Task: estimate the MACE-MPA-0 (machine-learned potential) result for tetragonal CdSb (cadmium antimonide) (space group P4/mmm).
Answer: volume 29 Å³/atom
When CdSb (Pbca) is measured, the volume is 28.46 Å³/atom (diffraction).

Q: What does DFT (PBEsol) give for monoclinic CoCuOS (space group Cm)?
A: The volume is 13 Å³/atom.

Task: estimate the r2SCAN meta-GGA result for hexagonal Cd2Zn (space group P63/mmc) (under 6 GPa pressure).
Answer: volume 18 Å³/atom

Task: estimate the DFT (PBEsol) result for tetragonal Ge4PbSi2Sn (space group I-4) ((001) in-plane biaxial strain of +1%).
Answer: volume 26 Å³/atom

Q: What does PET-MAD-S 1.6 (machine-learned potential) give for hexagonal BaTe3Ti (space group P63/mmc) ((0001) in-plane biaxial strain of -2%)?
A: The volume is 31 Å³/atom.

Task: estimate the DFT (PBE) result for trigonal BiBr9Cs3Sb (space group P3m1) (under uniaxial strain of -1.2% in the [1-100] direction).
Answer: volume 41 Å³/atom

Task: estimate the PBE+D3(BJ) result for AlB7N6As2 (space group Pm).
Answer: volume 12 Å³/atom

Task: estimate the DFT (PBEsol) result for rhombohedral ordered Sn0.5Ge0.5Te (space group R-3m).
Answer: volume 28 Å³/atom

Q: What does DFT (PBEsol) give for trigonal Mo2N (dimolybdenum nitride) (space group P-3m1)?
A: The volume is 12 Å³/atom.
In experiments on Mo2N (I41/amd), the volume is 11.76 Å³/atom (diffraction).

Task: estimate the DFT (PBE) result for orthorhombic AgCa2Sn (space group Amm2) (under uniaxial strain of -1.6% in the [001] direction).
Answer: volume 28 Å³/atom

Q: What does r2SCAN meta-GGA give for trigonal Cd3SeTe2 (space group P3m1) (under uniaxial strain of +1% in the [0001] direction)?
A: The volume is 33 Å³/atom.

Task: estimate the SevenNet-l3i5 (machine-learned potential) result for monoclinic CuO4Zn3 (space group Cm).
Answer: volume 12 Å³/atom

Q: What does PBE+D3 give for cubic ordered In0.75Ga0.25As (space group P-43m) (under uniaxial strain of -0.8% in the [111] direction)?
A: The volume is 27 Å³/atom.

Q: What does r2SCAN meta-GGA give for cubic ordered Ga0.25Al0.75N (space group P-43m) ((001) in-plane biaxial strain of +1%)?
A: The volume is 11 Å³/atom.

Task: estimate the DFT (PBEsol) result for monoclinic CoGe2Ni3Si2 (space group Pm) ((001) in-plane biaxial strain of +2.4%).
Answer: volume 13 Å³/atom

Task: estimate the DFT (PBE) result for trigonal AlCu2GaO4 (space group P-3m1).
Answer: volume 11 Å³/atom

Task: estimate the PET-OMat-S (machine-learned potential) result for Sr2ZnTeO6 (space group C2/m).
Answer: volume 13 Å³/atom

Task: estimate the MACE-MPA-0 (machine-learned potential) result for cubic Co2NiSn (space group Fm-3m).
Answer: volume 13 Å³/atom

Q: What does PET-MAD-S 1.6 (machine-learned potential) give for trigonal Hf2N3Ti (space group P-3m1)?
A: The volume is 11 Å³/atom.

Task: estimate the DFT (PBE) result for orthorhombic Si6Ta2W (space group C222).
Answer: volume 14 Å³/atom

Task: estimate the r2SCAN meta-GGA result for orthorhombic BiSbSe3 (space group Immm).
Answer: volume 28 Å³/atom

Task: estimate the DFT (PBE) result for monoclinic ordered PbS0.5Se0.5 (space group P21/m) (under uniaxial strain of -1.2% in the [001] direction).
Answer: volume 28 Å³/atom

Task: estimate the WC result for collapsed tetragonal As2Fe2La.
Answer: volume 17 Å³/atom

Task: estimate the DFT (PBEsol) result for PbCdSeTe (space group R3m) (+1.5% uniaxial strain along [11-20]).
Answer: volume 28 Å³/atom